Calculated properties

* AgMgSc4Zn2 (No. 166): HSEsol electronic density of states near the Fermi level (within about 0.2 eV) 0.552 states/eV per atom
* HfZrNb2Sn2 (I4mm), (100) surface, 4.0 Å film: PBEsol+DMFT maximum dynamically screened moment of a d shell in the paramagnetic state 0.243 μ_B, largest instantaneous d-shell moment m_inst 1.783 μ_B, m*/m_band 1.071
* Cl7Nb3Te (No. 164), 2D form, 1L nanosheet: r2SCAN+rVV10 CBM effective mass 2.25 m₀
* GaIn2Sb3 (No. 12), tin on the gallium site, 1 out of 4: HSE06 (remark: doubtful) substitutional energy 0.03 eV
* (1 0 0)-oriented ordered PbSe0.5Te0.5 surface (No. 31), film thickness 11.4 Å: HSE06 computed E_gap 0.99 eV [measured: bulk PbSe0.5Te0.5 (alloy, Fm-3m): band gap 0.3 eV (300 K, optical gap)]
* Ni3Si4 (R-3m), (11-20) surface, 7.2 Å film: HSE06 (remark: doubtful: it includes the strain energy of another functional's geometry) specific surface energy 1.81 J m-2
* Cl4HgIn2Pb (No. 12), tin on the indium site, 1 out of 6: OFR2 computed largest spacing between adjacent energy levels near the Fermi level 0.745 eV, computed HOMO-LUMO energy gap ΔEHL 0.000 eV
* (1 0 0)-oriented BC2LaY surface (No. 107), film thickness 7.5 Å: HSE12 computed smallest valence-to-conduction band gap at the same k-point 0.285 eV
* dihafnium silicide (Hf2Si) (No. 189): HSE06 C33 210.3 GPa, C44 111.2 GPa, Poisson's ratio (Hill) 0.232, longitudinal sound speed in the polycrystalline material 4.927 km s⁻¹, polycrystalline shear wave velocity 2.911 km s⁻¹, Debye temperature ΘD from the average sound velocity 359.9 K
* (10-11)-oriented Cu8Ga6Ni surface (No. 148), film thickness 11.0 Å: HSEsol computed E_gap 0.00 eV
* ZrRhAs (F-43m), (110) surface, 6.4 Å film: r2SCAN+rVV10 (remark: doubtful: it includes the strain energy of another functional's geometry) specific surface energy 2.03 J m-2
* ordered Ba1.5Ca0.5PdO3 (No. 5): revTPSS (remark: doubtful: it includes the strain energy of another functional's geometry) formation energy -2.02 eV atom⁻¹
* AsFeHLiO5 (No. 2), phosphorus on the oxygen site (site 4 of 5), 1 out of 20: BEEF-vdW (remark: not the ground state; doubtful: it includes the strain energy of another functional's geometry) substitutional energy 4.12 eV
* Sc4Rh2CuZn (R-3m), (10-10) surface, 5.3 Å film: r2SCAN electronic density of states near the Fermi level (within about 0.2 eV) 0.831 states/eV per atom
* LaScZn2 (No. 123): PBEsol formation energy -0.30 eV atom⁻¹
* (11-20)-oriented Au5In2Sb2 surface (No. 164), film thickness 4.1 Å: HISS electronic density of states near the Fermi level (within about 0.2 eV) 0.268 states/eV per atom
* CdSe4SnZn (No. 82), neutral interstitial oxygen, 35 atoms per supercell: r2SCAN largest atomic shift in the host crystal 0.456 Å
* B2O6PtSr (No. 148), zinc on the boron site, 1 out of 8: HSE06 substitutional energy 5.96 eV
* (0 1 0)-oriented BaCF surface (No. 12), film thickness 4.3 Å: PBEsol CBM depth below vacuum 1.37 eV
* ordered Rb0.5Na0.5PbSb (No. 8): PBEsol GH 10.32 GPa, Young's modulus (Voigt–Reuss–Hill average) 26.58 GPa, Poisson's ratio (Hill) 0.287, longitudinal sound speed in the polycrystalline material 2.411 km s⁻¹, polycrystalline shear wave velocity 1.318 km s⁻¹, Debye temperature ΘD from the average sound velocity 132.9 K
* AgAs2PdSr (No. 129): r2SCAN cell volume per atom 21.0 Å^3/atom
* Ag6AlCu5 (No. 38), neutral silver vacancy (next to 8 Ag, 2 Al and 2 Cu), 36 atoms per supercell: BEEF-vdW electronic density of states near the Fermi level (within about 0.4 eV) 0.309 states/eV per atom
* (1 0 1)-oriented SnV8 surface (No. 139), film thickness 8.6 Å: HSE06 work function Φ 3.63 eV
* CHfRuW (No. 187), neutral tungsten vacancy, 32-atom supercell, referenced to the pure elements: AM05 (remark: doubtful: it includes the strain energy of another functional's geometry) defect formation enthalpy ΔHf 4.11 eV
* (0 0 1)-oriented IrN2Sr2 surface (No. 139), film thickness 12.4 Å: r2SCAN electronic density of states near the Fermi level (within about 0.2 eV) 0.691 states/eV per atom
* LaCo (P63/mmc), Ru substituting for Co, 1 in 16: SevenNet-l3i5 (machine-learned potential) substitutional energy -0.36 eV
* ordered GaSe0.75S0.25 (No. 12), neutral selenium vacancy (site 2 of 3), 32-atom supercell, referenced to the pure elements: rVV10 defect formation enthalpy ΔHf 2.69 eV
* LaRh2O6 (P-31m): MACE-MPA-0 (machine-learned potential) C44 45.62 GPa, maximum zone-centre phonon frequency ω_max of the modelled cell 607.9 cm^-1, Poisson's ratio (Hill) 0.349, longitudinal sound speed in the polycrystalline material 5.683 km s⁻¹, polycrystalline shear wave velocity 2.735 km s⁻¹, Debye temperature ΘD from the average sound velocity 383.0 K
* AsAuN2Ti4 (No. 187), germanium on the arsenic site, 1 out of 4: r2SCAN+SOC electronic density of states near the Fermi level (within about 0.4 eV) 0.511 states/eV per atom
* C2N5Zr7 (No. 12), neutral antisite nitrogen on the carbon sublattice, 42-atom supercell, referenced to the pure elements: PBEsol defect formation enthalpy ΔHf -2.07 eV
* MnCo2CuN (P2/m), Cd substituting for Cu, 1 in 6: HSE06 substitutional energy 0.32 eV
* ordered LaAs0.5Sb0.5 (No. 194): r2SCAN+D3(BJ)-ATM electronic density of states near the Fermi level (within about 0.4 eV) 0.161 states/eV per atom